{"compound": "Ba3ZrTi2Se9", "space_group": "P4mm", "method": "r²SCAN", "theoretical electronic band gap [eV]": 0.00}
{"compound": "Rb5PF2", "space_group": "P4/mmm", "method": "PBE+D3", "theoretical electronic band gap [eV]": 0.00}
{"compound": "TiOS", "space_group": "F-43m", "method": "HSE", "theoretical electronic band gap [eV]": 0.96}
{"compound": "Hf3CN2", "space_group": "C2/m", "method": "LDA", "theoretical electronic band gap [eV]": 0.00}
{"compound": "KLaAu4O8", "space_group": "I-4", "system": "lattice parameters set to RbLaAu4O8 values", "method": "GGA-PBEsol", "theoretical electronic band gap [eV]": 1.50}
{"compound": "ordered Cs0.5Li0.5Te", "space_group": "P63/mmc", "system": "under an applied pressure of 1.5 GPa", "method": "HSE", "theoretical electronic band gap [eV]": 0.37}
{"compound": "ordered Ge0.5Sn0.5O2", "space_group": "P21", "method": "GGA-PBE", "theoretical electronic band gap [eV]": 2.46}
{"compound": "CuBiSeCl2", "space_group": "Cmcm", "method": "HSEsol", "theoretical electronic band gap [eV]": 1.65, "experimental value": "CuBiSeCl2 (Pnma): band gap = 1.33 eV (powder, 300 K, diffuse reflectance)"}
{"compound": "Sc4Se3Te3", "system": "sheet", "method": "HSE", "theoretical electronic band gap [eV]": 1.28}
{"compound": "ordered Ge0.25Si0.75O2", "space_group": "Cmmm", "system": "[010], [001] shear strain component = +2.25%", "method": "GGA-PBE", "theoretical electronic band gap [eV]": 3.90}
{"compound": "CdIn4As4S", "space_group": "R3m", "method": "r²SCAN", "remark": "doubtful: the gap is so narrow that the bands may be crossed or inverted", "theoretical electronic band gap [eV]": 0.14}
{"compound": "Pb4C3Ge", "space_group": "Pmm2", "method": "rev-vdW-DF2", "theoretical electronic band gap [eV]": 0.00}
{"compound": "CuAu-I ordered In0.5Ga0.5As", "method": "HSE", "theoretical electronic band gap [eV]": 0.40, "experimental value": "In0.5Ga0.5As (alloy, F-43m): band gap = 0.72 eV (polycrystal, 300 K, direct, n = 5e16 to 2.5e18 cm-3, photoconductivity)"}
{"compound": "tetragonal LiInO2", "system": "+3.6% (001) biaxial strain, out-of-plane dimension fixed", "method": "HSE06@PBE", "theoretical electronic band gap [eV]": 3.11, "experimental value": "unstrained LiInO2 (tetragonal, I41/amd): band gap = 4.0 eV (powder, UV-vis diffuse reflectance)"}
{"compound": "In3P2As", "space_group": "I-4m2", "method": "PBE0", "theoretical electronic band gap [eV]": 1.65}
{"compound": "Al2CS", "space_group": "R3m", "method": "GW (G₀W₀@PBEsol)", "theoretical electronic band gap [eV]": 1.78}
{"compound": "rock-salt CaS", "system": "ε_biax = -1.5% in the (001) plane", "method": "r²SCAN", "theoretical electronic band gap [eV]": 2.75, "experimental value": "unstrained CaS (Fm-3m): band gap = 4.5 eV"}
{"compound": "SnPb2CGe2", "space_group": "I-4m2", "method": "GGA-PBE", "theoretical electronic band gap [eV]": 0.00}
{"compound": "PdPt3GeSi", "space_group": "Pmma", "method": "GGA-PBEsol", "theoretical electronic band gap [eV]": 0.00}
{"compound": "GeS", "system": "sheet, +1% biaxial strain in its plane", "method": "HSE06@PBE", "theoretical electronic band gap [eV]": 2.08}
{"compound": "InGaAsBi", "space_group": "Pmm2", "method": "WC", "theoretical electronic band gap [eV]": 0.00}
{"compound": "MgGeO2", "space_group": "P4/nmm", "system": "lattice parameters set to MgSnO2 values", "method": "HSE06@PBE", "theoretical electronic band gap [eV]": 2.21}
{"compound": "zinc-blende AlP", "system": "uniaxial [110] strain of +0.8%", "method": "GW (G₀W₀@PBE)", "theoretical electronic band gap [eV]": 2.27, "experimental value": "unstrained AlP (F-43m): band gap = 2.45 eV (300 K)"}
{"compound": "LiCoF4", "space_group": "P21/c", "system": "uniaxial [100] strain of -1%", "method": "PBE0", "remark": "not the ground state", "theoretical electronic band gap [eV]": 4.74}